Computed values

- NiCo2Mo3Si3 in P3m1: r²SCAN a-axis length 3.795 Å, lattice parameter c 10.20 Å, crystal density 7.167 g cm⁻³, mean NN distance 2.341 Å
- Zn2Ge2PAs3 in P1, C2 site ordering: r²SCAN a-axis length 5.606 Å, lattice parameter b 5.626 Å, lattice parameter c 6.805 Å, crystal density 5.054 g cm⁻³, mean NN distance 2.386 Å
- SnY2Te4 in Cm: HSE a-axis length 15.89 Å, lattice parameter b 4.386 Å, lattice parameter c 7.942 Å, crystal density 5.457 g cm⁻³, mean NN distance 3.035 Å, lattice parameter β (conventional cell) 117.5 degrees
- Nb2C in P-3m1, under biaxial strain of +1% in the (11-20) plane: r²SCAN a-axis length 3.152 Å, lattice parameter c 5.032 Å, crystal density 7.649 g cm⁻³, mean NN distance 2.198 Å, d_min(Nb–first shell) 2.198 Å, longest Nb bond length in the first coordination shell 2.218 Å; vs measured: unstrained Nb2C (Mo2C type, P-3m1): density 7.85 g/cm³ (x-ray); unstrained Nb2C (Mo2C type, pseudohexagonal, P-3m1): a = 3.128, c = 4.974 Å
- inverse Heusler GaFeTi2, under uniaxial strain of +2.4% in the [111] direction: r²SCAN a-axis length 6.053 Å, crystal density 6.634 g cm⁻³, mean NN distance 2.593 Å, d_min(Fe–first shell) 2.579 Å, longest Fe bond length in the first coordination shell 2.747 Å, strain averaged over the two transverse directions -0.843 %
- Sn2Mo3V3 in R-3: r²SCAN a-axis length 7.092 Å, lattice parameter c 17.32 Å, crystal density 8.954 g cm⁻³, mean NN distance 2.557 Å
- Co2Cr in Cmcm, under biaxial strain of +2% in the (001) plane: r²SCAN a-axis length 2.507 Å, lattice parameter b 13.04 Å, lattice parameter c 3.884 Å, crystal density 8.887 g cm⁻³, mean NN distance 2.420 Å, d_min(Cr–first shell) 2.422 Å
- CuMo2Ti in P4mm: r²SCAN a-axis length 3.181 Å, lattice parameter c 5.866 Å, crystal density 8.483 g cm⁻³, mean NN distance 2.645 Å
- RuO4 in C2/c, under uniaxial strain of -1.5% in the [100] direction: r²SCAN+D3(BJ) a-axis length 9.006 Å, lattice parameter b 4.319 Å, lattice parameter c 8.283 Å, crystal density 3.799 g cm⁻³, mean NN distance 1.688 Å, d_min(Ru–first shell) 1.688 Å; vs measured: unstrained RuO4 (monoclinic, C2/c): density 3.29 g/cm³ (298 K)
- C6NH6Br3 in P21/m, under biaxial strain of -2% in the (001) plane: r²SCAN+D3(BJ) a-axis length 8.124 Å, lattice parameter b 6.366 Å, lattice parameter c 8.631 Å, crystal density 2.565 g cm⁻³, mean NN distance 1.300 Å, d_min(H–first shell) 1.037 Å
- C14H9I in Pnma, under 1.5 GPa: r²SCAN+D3(BJ) a-axis length 22.80 Å, lattice parameter b 9.173 Å, lattice parameter c 4.657 Å, crystal density 2.074 g cm⁻³, mean NN distance 1.174 Å, d_min(H–first shell) 1.080 Å; vs measured: C14H9I (Pnma): a = 23.161, b = 9.844, c = 4.833 Å (293 K, diffraction, on the paper's own axes)
- Cu4W3NbTi4 in Fmm2: r²SCAN a-axis length 6.326 Å, lattice parameter b 6.328 Å, lattice parameter c 17.73 Å, crystal density 10.20 g cm⁻³, mean NN distance 2.642 Å
- ZrTi2S in Cmcm: r²SCAN a-axis length 3.489 Å, lattice parameter b 9.680 Å, lattice parameter c 7.754 Å, crystal density 5.555 g cm⁻³, mean NN distance 2.556 Å
- ZnCdSSe in R3m: r²SCAN a-axis length 4.061 Å, lattice parameter c 40.35 Å, crystal density 4.994 g cm⁻³, mean NN distance 2.438 Å, d_min(S–first shell) 2.322 Å, longest S bond length in the first coordination shell 2.524 Å
- 10H-ZnS in P63mc: r²SCAN a-axis length 3.809 Å, lattice parameter c 31.11 Å, crystal density 4.138 g cm⁻³, mean NN distance 2.333 Å, d_min(S–first shell) 2.332 Å, longest S bond length in the first coordination shell 2.338 Å; vs measured: a = 3.824, c = 31.2 Å (wurtzite 10H); ZnS (phase not stated): density 4.09 g/cm³ (298 K, CVD)
- FePd3Cu in Cmcm: r²SCAN a-axis length 3.948 Å, lattice parameter b 17.79 Å, lattice parameter c 3.932 Å, crystal density 10.55 g cm⁻³, mean NN distance 2.599 Å
- NbTiSc2Ge2 in P-4m2, under biaxial strain of -1.5% in the (001) plane: r²SCAN a-axis length 3.854 Å, lattice parameter c 7.417 Å, crystal density 5.667 g cm⁻³, mean NN distance 2.757 Å, d_min(Sc–first shell) 2.793 Å, longest Sc bond length in the first coordination shell 2.870 Å
- VWNb2O8 in Cmmm: r²SCAN (remark: not the ground state) a-axis length 6.741 Å, lattice parameter b 6.817 Å, lattice parameter c 5.897 Å, crystal density 6.723 g cm⁻³, mean NN distance 1.960 Å
- Ti6O in P-31m, under biaxial strain of -2.4% in the (11-20) plane: r²SCAN a-axis length 5.039 Å, lattice parameter c 4.613 Å, crystal density 4.858 g cm⁻³, mean NN distance 2.068 Å, d_min(O–first shell) 2.055 Å, longest O bond length in the first coordination shell 2.100 Å; vs measured: unstrained Ti6O (P-31m): a = 5.13, c = 4.74 Å (diffraction)
- Pd2Si in Fm-3m: GGA-PBEsol a-axis length 5.658 Å, crystal density 8.836 g cm⁻³, mean NN distance 2.450 Å; vs measured: Pd2Si (Fe2P type, P-62m): density 9.589 g/cm³ (X-ray density)
- AgPt in R-3m: r²SCAN a-axis length 2.798 Å, lattice parameter c 28.43 Å, crystal density 15.66 g cm⁻³, mean NN distance 2.798 Å, d_min(Pt–first shell) 2.798 Å, longest Pt bond length in the first coordination shell 2.859 Å
- RuO2 in C2/m: r²SCAN a-axis length 13.95 Å, lattice parameter b 3.099 Å, lattice parameter c 4.648 Å, crystal density 6.611 g cm⁻³, mean NN distance 1.938 Å, lattice parameter β (conventional cell) 93.81 degrees; vs measured: RuO2 (rutile, P42/mnm): density 6.97 g/cm³
- Al2GaIn3N6 in Pm, ordered Pm structure with 50% unlike-atom pairs: r²SCAN a-axis length 5.793 Å, lattice parameter b 3.309 Å, lattice parameter c 8.119 Å, crystal density 5.891 g cm⁻³, mean NN distance 1.965 Å
- NiCo2Si2 in R3m: GGA-PBEsol a-axis length 3.782 Å, lattice parameter c 12.78 Å, crystal density 7.327 g cm⁻³, mean NN distance 2.291 Å
- Al2Ga3N4P in R3m, under uniaxial strain of +2.4% in the [0001] direction: r²SCAN a-axis length 3.246 Å, lattice parameter c 41.73 Å, crystal density 4.580 g cm⁻³, mean NN distance 1.977 Å, d_min(Ga–first shell) 1.965 Å, longest Ga bond length in the first coordination shell 1.995 Å
- Ba2BiNbO6 in P-1: GGA-PBEsol a-axis length 5.994 Å, lattice parameter b 5.995 Å, lattice parameter c 6.044 Å, crystal density 7.212 g cm⁻³, mean NN distance 2.159 Å
- Ni5PdPtCo in P4/mmm, under uniaxial strain of +0.5% in the [110] direction: GGA-PBEsol a-axis length 3.677 Å, lattice parameter c 6.882 Å, crystal density 11.67 g cm⁻³, mean NN distance 2.469 Å, d_min(Ni–first shell) 2.428 Å, longest Ni bond length in the first coordination shell 2.612 Å
- Ni7Mo in Fm-3m: r²SCAN a-axis length 7.082 Å, crystal density 9.478 g cm⁻³, mean NN distance 2.504 Å, d_min(Mo–first shell) 2.504 Å, longest Mo bond length in the first coordination shell 2.504 Å
- Y4CSn2 in I4/mmm: r²SCAN a-axis length 4.791 Å, lattice parameter c 15.93 Å, crystal density 5.494 g cm⁻³, mean NN distance 2.663 Å
- Pd7W in I4/mmm, under 1.5 GPa: r²SCAN a-axis length 3.923 Å, lattice parameter c 15.46 Å, crystal density 12.97 g cm⁻³, mean NN distance 2.717 Å, d_min(Pd–first shell) 2.698 Å, longest Pd bond length in the first coordination shell 2.833 Å
- AuCu3-type Sn3La: GGA-PBEsol a-axis length 4.730 Å, crystal density 7.766 g cm⁻³, mean NN distance 3.345 Å; vs measured: a = 4.778 Å (polycrystal, powder X-ray diffraction)
- Cd2Zn3S3Se2 in R3m: GGA-PBEsol a-axis length 3.994 Å, lattice parameter c 49.26 Å, crystal density 4.943 g cm⁻³, mean NN distance 2.392 Å, d_min(Zn–first shell) 2.309 Å, longest Zn bond length in the first coordination shell 2.447 Å